{"compound": "PdSi (palladium monosilicide)", "space_group": "P213", "system": "(001) slab, t_film = 7.2 Å", "method": "MACE-MPA-0 (machine-learned potential)", "γ_surf [J m-2]": 0.74}
{"compound": "TiTaW", "space_group": "Imma", "system": "neutral Ti-site vacancy (VTi), 36-atom cell, chemical potentials of the pure elements", "method": "PET-OMat-S (machine-learned potential)", "formation energy E_f [eV]": 2.49}
{"compound": "TiCrCl6", "space_group": "C2", "system": "sheet, 2 layers", "method": "rev-vdW-DF2", "ionization energy [eV]": 5.42}
{"compound": "alpha-AuSe", "space_group": "C2/m", "system": "S substituting for Se (site 1 of 2), 1 in 12", "method": "LDA", "mean density of states in a window of roughly ±0.4 eV centred on EF [states/eV per atom]": 0.174}
{"compound": "GeSb2Te4 (GST124)", "space_group": "R3m", "system": "two-dimensional structure, 2-layer stack", "method": "LDA", "remark": "doubtful", "work function [eV]": 5.37}
{"compound": "rutile tin dioxide (110)", "space_group": "P42/mnm", "system": "t_film = 6.8 Å", "method": "MACE-MPA-0 (machine-learned potential)", "γ_surf [J m-2]": 0.95}
{"compound": "MgZnSe2", "system": "(11-20) film, about 8 Å thick, with Te for the outermost Se", "method": "PBEsol", "calculated bandgap energy [eV]": 2.34}
{"compound": "TiTa2Nb3N6", "space_group": "P3m1", "method": "r2SCAN", "mean density of states in a window of roughly ±0.4 eV centred on EF [states/eV per atom]": 0.283}
{"compound": "ScNbO4 (scandium niobate)", "space_group": "I41/a", "system": "(001) slab, t_film = 10.6 Å", "method": "MACE-MPA-0 (machine-learned potential)", "γ_surf [J m-2]": 0.42}
{"compound": "Si2CGe", "space_group": "R3m", "system": "Mg replacing Si (MgSi) (next to 1 Ge and 3 Si), 1-in-14 replacement", "method": "LDA", "mean density of states in a window of roughly ±0.4 eV centred on EF [states/eV per atom]": 0.152}
{"compound": "stishovite (silica)", "system": "(100) slab, t_film = 6.3 Å", "measured": "bulk SiO2 (P42/mnm): optical gap 8.75 eV (single crystal, 290 K, optical absorption threshold)", "method": "HSE06@PBE", "calculated bandgap energy [eV]": 6.47}
{"compound": "Na2TaNbO6", "space_group": "R3", "method": "PBEsol", "remark": "doubtful: it includes the strain energy of another functional's geometry", "formation energy [eV/atom]": -2.62}
{"compound": "defect chalcopyrite zinc indium selenide", "system": "neutral In antisite on the Zn site (InZn), 35-atom cell, chemical potentials of the pure elements", "method": "MACE-MPA-0 (machine-learned potential)", "formation energy E_f [eV]": 0.20}
{"compound": "Mo4S4Se3Te", "space_group": "Pm", "method": "r²SCAN+D3(BJ)", "lattice parameter a [Å]": 5.635, "lattice constant b [Å]": 3.261, "lattice parameter c [Å]": 12.88, "angle β between the conventional lattice vectors a and c [degrees]": 90.40}
{"compound": "Hf2S3Se", "space_group": "Cm", "method": "rVV10", "calculated smallest valence-to-conduction band gap at the same k-point [eV]": 0.711}
{"compound": "Mn (manganese)", "space_group": "Fm-3m", "system": "(111) slab, t_film = 14.2 Å", "measured": "Mn (I-43m): work function 3.89 eV", "method": "revPBE", "remark": "doubtful", "work function [eV]": 4.91}
{"compound": "NaIn2 (10-11)", "space_group": "P6/mmm", "system": "t_film = 11.1 Å", "method": "PBE+D3", "work function [eV]": 3.32}
{"compound": "LiBiCl4", "space_group": "C2/m", "system": "sheet, 1 layer", "method": "PBE+D3", "ionization energy [eV]": 7.47}
{"compound": "L10 MnGa (101)", "space_group": "P4/mmm", "system": "t_film = 8.7 Å", "method": "PBE", "magnetic moment per atom [μB per atom]": 1.39}
{"compound": "δ-hafnium nitride", "system": "S replacing N (SN), 1-in-27 replacement", "method": "PBE", "remark": "doubtful", "ΔE_sub [eV]": 3.04}
{"compound": "rock-salt rubidium bromide", "system": "neutral Br-site vacancy (VBr), 32-atom simulation cell", "method": "PBEsol", "average outward displacement of the defect's nearest neighbors [Å]": 0.011, "maximum host-atom displacement [Å]": 0.011}
{"compound": "Ti2SiGe", "space_group": "P21/m", "system": "(010) surface, 9.1 Å film", "method": "PBEsol", "work function [eV]": 4.00}
{"compound": "orthorhombic iron ditelluride (110)", "system": "t_film = 11.9 Å", "method": "RPBE", "remark": "doubtful", "mean density of states in a window of roughly ±0.2 eV centred on EF [states/eV per atom]": 0.841}
{"compound": "BaS2", "space_group": "C2/c", "system": "(010) surface, 9.6 Å film", "method": "HSE06@PBE", "CBM depth below vacuum [eV]": 2.29}
{"compound": "In2TeSe", "space_group": "P3m1", "method": "PET-MAD-S 1.6+D3(BJ) (machine-learned potential)", "V/N [Å3/atom]": 32.2}
{"compound": "δ-AuSn", "space_group": "P63/mmc", "system": "(11-20) surface, 6.5 Å film", "method": "PW91", "mean density of states in a window of roughly ±0.2 eV centred on EF [states/eV per atom]": 0.692}
{"compound": "In3Ga2AsSb4", "space_group": "R3m", "system": "Pb substituting for In (site 1 of 3), 16.7% Pb", "method": "r2SCAN", "mean density of states in a window of roughly ±0.4 eV centred on EF [states/eV per atom]": 0.166}
{"compound": "Ga3AlP2Sb2", "space_group": "Cm", "system": "Se substituting for Sb (next to 2 Al and 2 Ga), 1 in 8", "method": "r2SCAN", "lattice parameter a [Å]": 15.05, "lattice constant b [Å]": 4.112, "lattice parameter c [Å]": 7.060, "average distance from the impurity site to the 4 nearest atoms [Å]": 2.588, "per-atom volume change ΔV/V0 [%]": -0.881}
{"compound": "AlGa3N4 (010)", "space_group": "Cm", "system": "t_film = 6.4 Å", "measured": "Al0.25Ga0.75N (alloy): optical gap 4.2 eV (film, nanostructure, 10 K, approximate absorption edge, waveguide layer in GaN quantum dot heterostructure, photoluminescence excitation)", "method": "HSE06@PBE", "calculated bandgap energy [eV]": 3.18}
{"compound": "Cd6S3TeSe2", "space_group": "P31m", "method": "vdW-DF-cx", "hole effective mass (harmonic mean over directions) [m_e]": 0.225, "mixing energy relative to Cd2SSe and Cd2STe in the P3m1 structure [meV/atom]": -0.984}
{"compound": "GeSiO4", "space_group": "Cmmm", "method": "rigid-ion Morse (force field)", "bulk elastic modulus [GPa]": 295}
{"compound": "AgSbBr4", "space_group": "P2/m", "method": "SCAN", "me* [m_e]": 0.64}